DFT results

AlNbTiW (P4mm, #99); PET-MAD-S 1.6 (machine-learned potential); bulk modulus: 147 GPa
Mg<sub>2</sub>OS<sub>3</sub>Sn (Cm, #8), +5.4% [001]/[010] shear strain; DFT (PBEsol); lowest optical phonon at the zone centre (negative if imaginary): 73.56 cm⁻¹
Ir<sub>2</sub>Mn (Cmmm, #65), uniaxial strain ∥ [010]: +2.4%; r2SCAN meta-GGA (remark: without LO-TO splitting); highest zone-center phonon: 244 cm-1
ZnInAlSeTe3 (P1); r²SCAN+SOC; calculated band gap: 1.50 eV
AgSScSe (Cm, #8), -2% equibiaxial strain in (010); r2SCAN meta-GGA; lowest optical phonon at the zone centre (negative if imaginary): 53.89 cm⁻¹
Al<sub>4</sub>AsSb<sub>3</sub> (Pmm2, #25); PET-OMat-S (machine-learned potential); shear modulus (Hill average): 30.21 GPa; Young's modulus (Hill average): 76.01 GPa; Poisson's ratio (Hill average): 0.258; Vickers hardness (empirical estimate): 4.562 GPa; longitudinal speed of sound in a polycrystal: 4.810 km/s; transverse speed of sound in a polycrystal: 2.747 km/s
PdPtSTe<sub>3</sub> (Cm, #8); rVV10; volume: 24.1 Å³/atom
AlZn<sub>3</sub> (C2/m, #12), +2% equibiaxial strain in (010); DFT (PBEsol) (remark: doubtful: the k-mesh, or the interpolation on it, may be too coarse); energy relative to the unstrained cell: 4.149 meV/atom; mean in-plane stress, positive in tension: 1.545 GPa
Au<sub>3</sub>GeMg<sub>3</sub> (R-3m, #166); AM05; formation energy: -0.30 eV/atom
InN<sub>3</sub>ScY (P3m1, #156); DFT-LDA; electron effective mass: 0.46 m_e
BaPdSiGe2 (I4mm), +2% biaxial strain in the (100) plane; r2SCAN meta-GGA; lattice constant c: 10.40 Å; density: 6.438 g/cm³; mean distance to the nearest neighbour: 2.727 Å; shortest distance from Ge to its first shell of neighbours: 2.541 Å; longest distance from Ge to its first shell of neighbours: 2.718 Å; strain normal to the (100) plane: -1.908 %
Ba2YZrO6 (C2/m); DFT (PBEsol); bulk modulus: 123 GPa
As<sub>3</sub>Ga<sub>5</sub>PSb (R3m, #160); DFT (PBEsol); formation energy: -0.26 eV/atom
NbSe<sub>4</sub>Y (C2/c, #15), +2% equibiaxial strain in (010); PET-MAD-S 1.6 (machine-learned potential) (remark: without LO-TO splitting); highest zone-center phonon: 283 cm-1
AgAuMgZr (F-43m, #216); PET-OMat-S (machine-learned potential); formation energy: -0.41 eV/atom
ferruccite (NaBF4) (Cmcm); DFT-LDA; calculated smallest direct gap: 7.800 eV
BaCd<sub>2</sub>O<sub>5</sub>Sr<sub>2</sub> (C2/m, #12); HSE06 hybrid DFT; volume: 16.1 Å³/atom
CdO (P63/mmc); DFT (PBEsol); density of states within about 0.4 eV of the Fermi level: 0.271 states/eV per atom
MgCuGaSe3 (Cm); rMS-RPBEl (remark: doubtful: it includes the strain energy of another functional's geometry); formation energy: -0.65 eV/atom
B<sub>2</sub>NP (P-4m2, #115), +1.5% equibiaxial strain in (110); DFT (PBEsol); volume: 8.7 Å³/atom
AlAsIn<sub>2</sub>P<sub>2</sub> (P3m1, #156); r²SCAN+D3(BJ) (remark: doubtful: it includes the strain energy of another functional's geometry); formation energy: -0.46 eV/atom
In2GaAlAs4 (P-4m2); HSE06 hybrid DFT; calculated band gap: 1.12 eV
scheelite-type yttrium vanadate; HSE12; calculated smallest direct gap: 4.917 eV [experiment: YVO4 (zircon, I41/amd): band gap 3.8 eV (single crystal, optical absorption and reflectance)]
CdMgSSe (R3m, #160), +1.5% equibiaxial strain in (0001); r2SCAN meta-GGA; volume: 26.2 Å³/atom
VIrCo (P63/mmc), -0.75% biaxial strain in the (0001) plane; MS2; density of states within about 0.2 eV of the Fermi level: 0.659 states/eV per atom
AlBIn<sub>2</sub>N<sub>3</sub>P (Amm2, #38); DFT (PBEsol); shear modulus (Hill average): 74.08 GPa; Young's modulus (Hill average): 190.1 GPa; highest zone-centre vibration of the computed cell: 751.6 cm⁻¹; energy of mixing from BAl3N3P and BIn3N3P in the Amm2 structure: 49.36 meV/atom; Poisson's ratio (Hill average): 0.283; Vickers hardness (empirical estimate): 11.19 GPa
NaAlPH (P63mc), at 5 GPa; AK13; mean electronic relative permittivity: 4.520; long-wavelength refractive index (mean over directions): 2.126; birefringence (extraordinary less ordinary index): -0.410
Cu<sub>2</sub>Ga<sub>2</sub>STe<sub>3</sub> (C2, #5), +2% equibiaxial strain in (001); DFT (PBEsol); volume: 24.9 Å³/atom
Ga2AlSb2As (Imm2); r²SCAN+rVV10; calculated smallest direct gap: 0.986 eV
RuNi3Al4 (P4/mmm); MACE-MPA-0 (machine-learned potential); bulk modulus: 174 GPa
AlInTe<sub>2</sub> (P4/mmm, #123); LAK; volume: 29.3 Å³/atom
AgCu<sub>2</sub>Ti (I-4m2, #119); r2SCAN meta-GGA; resistivity times mean free path, ρλ (in the basal plane): 9.278 10⁻¹⁶ Ω m²; resistivity times mean free path, ρλ (along c): 20.76 10⁻¹⁶ Ω m²